1. chromium nickel arsenide (CrNiAs) (P-62m): MACE-MPA-0 (machine-learned potential) volume per atom 13.5 Å³/atom; vs measured: volume 13.09 Å³/atom (diffraction)